{"formula": "Mg2HgZn2S5", "sg": "R3m, no. 160", "xc": "DFT-r2SCAN", "atomic volume [A^3/atom]": 22.0}
{"formula": "TiRh2Al3", "sg": "P4/mmm, no. 123", "xc": "DFT-r2SCAN", "atomic volume [A^3/atom]": 14.2}
{"formula": "Fr2NbSeI3Cl2", "sg": "Cm, no. 8", "xc": "PET-MAD-S 1.6 (machine-learned potential)", "atomic volume [A^3/atom]": 38.9}
{"formula": "Fe5Ge", "sg": "P-3m1, no. 164", "xc": "DFT-r2SCAN", "atomic volume [A^3/atom]": 12.0}
{"formula": "Ga5Al2SbAs6", "sg": "R3m, no. 160", "case": "uniaxial [11-20] strain of +2%", "xc": "DFT-r2SCAN", "atomic volume [A^3/atom]": 23.9}
{"formula": "chalcopyrite AgInS2", "case": "ε_biax = -3% in the (001) plane", "xc": "GAM", "atomic volume [A^3/atom]": 25.8, "expt.": "unstrained AgInS2 (I-42d): volume 24.16 Å³/atom (diffraction)"}
{"formula": "Hf2GeN4", "sg": "I-42d, no. 122", "case": "uniaxial [001] strain of -2.4%", "xc": "BEEF-vdW", "atomic volume [A^3/atom]": 12.8}
{"formula": "Sr2SnTe3", "sg": "C2/m, no. 12", "xc": "MACE-MPA-0 (machine-learned potential)", "atomic volume [A^3/atom]": 36.5}
{"formula": "MgHfCu2", "sg": "P4/mmm, no. 123", "xc": "vdW-DF3-opt2", "atomic volume [A^3/atom]": 16.0}
{"formula": "Ti3TaO", "sg": "Pm-3m", "xc": "vdW-DF-cx", "atomic volume [A^3/atom]": 14.2}
{"formula": "In2Ga2SbAs3", "sg": "Cm", "xc": "DFT-HSE06", "atomic volume [A^3/atom]": 27.1}
{"formula": "zinc-blende CdS", "sg": "F-43m", "case": "-1.5% uniaxial strain along [111]", "xc": "PET-OMAD-S (machine-learned potential)", "atomic volume [A^3/atom]": 24.6, "expt.": "unstrained CdS (F-43m): volume 24.81 Å³/atom (diffraction)"}
{"formula": "In7P2As2Sb3", "sg": "R3m, no. 160", "case": "uniaxial [0001] strain of -1.2%", "xc": "DFT-PBEsol", "atomic volume [A^3/atom]": 29.9}
{"formula": "Ge3Si2C3", "sg": "Fmm2", "xc": "DFT (LDA)", "atomic volume [A^3/atom]": 12.9}
{"formula": "AgZnAlTe3", "sg": "Cm, no. 8", "xc": "PBEsol+U", "atomic volume [A^3/atom]": 29.2}
{"formula": "Pb3S2Se", "sg": "C2/c, no. 15", "case": "ε_biax = -1.6% in the (001) plane", "xc": "HISS+SOC", "atomic volume [A^3/atom]": 26.7}